Computed values

crystal	symmetry	case	method	remark	result	experiment
tetragonal Al₂CS	P4̄m2	Al-site In, substitution level 1/16	SG4	-	theoretical widest gap near the Fermi level 0.294 eV; theoretical gap between filled and empty levels 0.294 eV	-
CaYZn10	Pmmm	neutral Ca interstitial, 24-atom cell	PBEsol	-	density of states within about 0.4 eV of the Fermi level 0.277 states/eV per atom	-
Sr3MnN3	P63/m	(0001) surface, 13.0 Å film	r2SCAN	-	net magnetic moment 0.29 μB per atom	-
orthorhombic Fe₆In₂Sn₃Pb	Imm2	-	r2SCAN+rVV10	not the ground state	net magnetic moment 1.15 μB per atom	-
Pd8InSn2	Immm	(001) surface, 6.1 Å film	r2SCAN	-	mean distance to the nearest neighbour 2.684 Å; distance between the film's outermost nuclei 4.236 Å; shortest distance between two atoms 2.639 Å	-
trigonal HfZrCTe	P3̄m1	Hf-site Ta, substitution level 1/8	r2SCAN+SOC	doubtful: it includes the strain energy of another functional's geometry	substitution energy 1.32 eV	-
monoclinic Al₇As₂Sb₅	Cm	neutral Al vacancy (site 7 of 7), 42-atom supercell, elemental reference states	PBEsol	-	formation energy 2.31 eV	-
hexagonal Nb₄AlC₂As	P6̄m2	neutral Nb vacancy (site 1 of 2), supercell of 32 atoms	SG4	-	density of states within about 0.4 eV of the Fermi level 0.383 states/eV per atom	-
orthorhombic TiCoCu₂	Fmmm	-	r2SCAN	-	bulk modulus 185 GPa	-
LiRaAgAs2	I-4m2	-	PET-MAD-S 1.6 (machine-learned potential)	without LO-TO splitting	highest zone-center phonon frequency 301 cm⁻¹	-
LuWO4	P2/c	(010) surface, 5.5 Å film	PBEsol	-	surface energy 0.80 J/m²	-
tetragonal Sc₄AsSe₄ (001)	I4/m	8.1-Å-thick slab	BEEF-vdW	-	work function 3.99 eV	-
triclinic CaHf₅Al₂N₂	P1̄	well-separated dopants	r2SCAN	-	shortest distance between the two Ca atoms 4.742 Å	-
K2As3	Fmmm	neutral As vacancy (site 1 of 2), 30-atom cell, K-rich	HSE06	doubtful: it includes the strain energy of another functional's geometry	formation energy 0.13 eV	-
Rh2Pd7	P-31m	-	PET-MAD-S 1.6 (machine-learned potential)	-	elastic constant C44 50.42 GPa; Poisson's ratio (Hill average) 0.370; longitudinal speed of sound in a polycrystal 4.845 km/s; transverse speed of sound in a polycrystal 2.199 km/s; elastic Debye temperature 302.1 K	-
orthorhombic ScZnGaAl	Pmmm	neutral Sc vacancy, supercell of 32 atoms	r2SCAN+rVV10	-	density of states within about 0.4 eV of the Fermi level 0.350 states/eV per atom	-
monoclinic Ti₃In₂Se₆	C2/m	-	HSE06	doubtful: it includes the strain energy of another functional's geometry	formation energy -1.01 eV per atom	-
tetragonal NpAsS (100)	P4/nmm	3.8-Å-thick slab	HSE06	-	ionization potential 5.14 eV	-
Li2O	P42/mnm	(110) surface, 9.1 Å film	r2SCAN+D4	-	surface energy 0.83 J/m²	-
PtV2Se6	C2/m	-	rVV10	-	volume 21.5 Å³ per atom	-
willemite-II Si₃N₄	-	neutral N vacancy, supercell of 28 atoms	r2SCAN+D3(BJ)	-	net spin moment of the cell 1 μB; largest spin moment on one atom 0.111 μB	-
YB4	P4/mbm	La substituting for Y, 1 in 8	PET-OMAD-S (machine-learned potential)	-	substitution energy 1.05 eV	-
ZrSnS3Se	Pmn21	-	r2SCAN+D3(BJ)-ATM	-	theoretical smallest direct gap 0.901 eV	-
tetragonal SrIr₂Ge₂	I4/mmm	Ir-site Pt, substitution level 1/10	PET-OMAD-S (machine-learned potential)	-	substitution energy -0.23 eV	-
orthorhombic BaLaCuS₃	Cmcm	-	r2SCAN	-	lattice constant a 4.147 Å; lattice constant b 13.50 Å; lattice constant c 10.81 Å; density 4.786 g/cm³; mean distance to the nearest neighbour 2.580 Å; mean distance from Ba to its 6 nearest neighbours 3.212 Å	-
monoclinic Zr₂Mo₃Si₄ (010)	P2₁/c	13.4-Å-thick slab	PBEsol	-	density of states within about 0.2 eV of the Fermi level 0.608 states/eV per atom	-
monoclinic ZrTiTe₄	P2/m	-	r2SCAN+D3(BJ)	-	density of states within about 0.4 eV of the Fermi level 0.387 states/eV per atom	-
monoclinic LiNbSO	C2/m	-	HSE06	doubtful: it includes the strain energy of another functional's geometry	formation energy -1.83 eV per atom	-
RbCu2VS4	Ama2	K substituting for Rb, 1 in 4	HSE06	-	theoretical widest gap near the Fermi level 2.180 eV; theoretical gap between filled and empty levels 2.180 eV	undoped RbCu2VS4 (Ama2): band gap = 1.45 eV (optical measurement)
tetragonal CaPdMnGe₂ (100)	I4̄m2	4.1-Å-thick slab	PBEsol	-	net magnetic moment 0.68 μB per atom	-
trigonal Nb₂W₃Mo₄ (112̄0)	P3̄m1	6.7-Å-thick slab	r2SCAN	-	density of states within about 0.2 eV of the Fermi level 0.875 states/eV per atom	-
rhombohedral Li₂HCl (112̄0)	R3̄m	8.3-Å-thick slab	PET-OMat-S+D3(BJ) (machine-learned potential)	-	surface energy 0.51 J/m²	-